Computed values

Q: What does HSE06@PBE give for GeSi5C5Sn (R3, No. 146) (-2% biaxial strain parallel to (0001))?
A: The calculated smallest valence-to-conduction band gap at the same k-point is 2.752 eV.

Q: What does AM05 give for TiSi2O6 (C222, No. 21) (remark: doubtful: it includes the strain energy of another functional's geometry)?
A: The formation energy from the elements is -2.75 eV/atom.

Q: What does MACE-MPA-0 (machine-learned potential) give for ScCuS2 (P3m1, No. 156) (uniaxial strain ε = -1.6% along [0001])?
A: The strain-induced change in total energy is 1.814 meV atom⁻¹ and the uniaxial stress σ (positive in tension) is -1.990 GPa.

Q: What does SevenNet-l3i5+D3(BJ) (machine-learned potential) give for Cs2Sn2Br3I3 (Cmmm) (-1% uniaxial strain along [100])?
A: The strain-induced change in total energy is 0.540 meV atom⁻¹ and the uniaxial stress σ (positive in tension) is -0.416 GPa.

Task: estimate the HSE06 result for Sc5AlN6 (C2/m).
Answer: calculated smallest valence-to-conduction band gap at the same k-point 1.443 eV

Q: What does PBE give for a sheet of LaOBiS2 (+2% biaxial strain in its plane)?
A: The EA is 4.43 eV.

Q: What does r²SCAN give for In8P3As5 (Pm)?
A: The unit cell dimension a is 7.384 Å, the unit-cell parameter b is 4.266 Å, the unit cell dimension c is 14.15 Å, the calculated density is 5.245 g/cm3, the mean nearest-neighbour distance is 2.590 Å and the conventional unit cell angle β is 100.1 °.

Task: estimate the MACE-MPA-0 (machine-learned potential) result for ordered Sc0.8In0.2N (I4/m, No. 87) (remark: without LO-TO splitting).
Answer: highest-frequency Γ mode without LO–TO splitting 533 cm^-1

Task: estimate the PBE result for a sheet of HfSnS2Se2 (uniaxially strained in-plane by -1.5%, normal to a shortest lattice vector).
Answer: unit cell dimension a 3.730 Å, unit-cell parameter b 6.508 Å, mean nearest-neighbour distance 2.590 Å, out-of-plane distance between the outermost atoms 3.116 Å, min. S–1NN distance 2.514 Å and longest S–neighbour distance in the first coordination sphere 2.757 Å

Q: What does PBE give for ordered Na0.5Li0.5Ta0.5Nb0.5O3 (R3, No. 146)?
A: The effective mass of electrons is 1.09 m₀.

Task: estimate the LDA result for delta-vanadium nitride.
Answer: density of states within about 0.2 eV of the Fermi energy 0.779 states/eV per atom

Task: estimate the PBEsol result for ordered Mg0.5Cd0.25Zn0.25Se (P4/mmm, No. 123).
Answer: frequency of the lowest Γ-point optical mode (negative values denote imaginary frequencies) -34.82 cm^-1

Q: What does PBEsol give for SiSn (P63/mmc)?
A: The elastic modulus C13 is 61.69 GPa, the elastic modulus C33 is 123.8 GPa, the elastic modulus C44 is 36.53 GPa, the ν_H is 0.339, the longitudinal wave speed c_L in a polycrystal is 4.310 km s⁻¹ and the transverse acoustic velocity v_T in polycrystalline form is 2.127 km s⁻¹.

Q: What does r²SCAN give for CrB-type strontium monosilicide?
A: The density of states within about 0.2 eV of the Fermi energy is 0.295 states/eV per atom and the ⟨v_F⟩ is 3.916 10⁵ m/s.

Q: What does PBEsol give for TaGaAs (C2)?
A: The average volume per atom is 16.0 Å³/atom.

Task: estimate the PBEsol result for lithium indium oxide (R-3m, No. 166).
Answer: elastic modulus C33 143.5 GPa, elastic modulus C44 33.86 GPa, ν_H 0.295, longitudinal wave speed c_L in a polycrystal 5.329 km s⁻¹, transverse acoustic velocity v_T in polycrystalline form 2.874 km s⁻¹ and Debye characteristic temperature from elastic data 431.0 K

Task: estimate the LDA result for TiNbO4 (Cmmm, No. 65) (under +1.5% shear between [001] and [010]).
Answer: density of states within about 0.2 eV of the Fermi energy 0.562 states/eV per atom

Q: What does SevenNet-l3i5 (machine-learned potential) give for cubic LAO (Pm-3m, No. 221) (-4.5% [111] uniaxial strain, lateral dimensions fixed)?
A: The strain-induced change in total energy is 29.15 meV atom⁻¹ and the uniaxial stress σ (positive in tension) is -19.46 GPa.

Task: estimate the SevenNet-l3i5 (machine-learned potential) result for Mg4SnSiO8 (P3m1).
Answer: polycrystalline shear modulus in the Voigt-Reuss-Hill approximation 31.16 GPa, E_Hill 84.76 GPa, elastic modulus C11 133.2 GPa, elastic modulus C12 80.41 GPa, elastic modulus C13 57.18 GPa and elastic modulus C33 281.7 GPa

Q: What does PBE+D3(BJ) give for lithium thiophosphate (I-42m, No. 121) (+1.5% biaxial strain in (110), no Poisson relaxation) (remark: doubtful)?
A: The effective mass of electrons is 1.15 m₀.

Task: estimate the PBEsol result for SnSi2C3 (I-4m2, No. 119) (+2.4% biaxial strain in (001), no Poisson relaxation).
Answer: effective mass of electrons 0.30 m₀

Q: What does PET-MAD-S 1.6 (machine-learned potential) give for Ti3Ta2NbC6 (P3m1, No. 156) (remark: without LO-TO splitting)?
A: The highest-frequency Γ mode without LO–TO splitting is 688 cm^-1.

Q: What does HSE06 give for PbSn4Te5 (I4/mmm)?
A: The calculated band gap E_g is 0.20 eV.

Q: What does PET-OMat-S+D3(BJ) (machine-learned potential) give for antimony(III) telluride (R-3m, No. 166)?
A: The average volume per atom is 32.0 Å³/atom.
In the lab, it shows a volume of 31.97 Å³/atom (302 K, diffraction).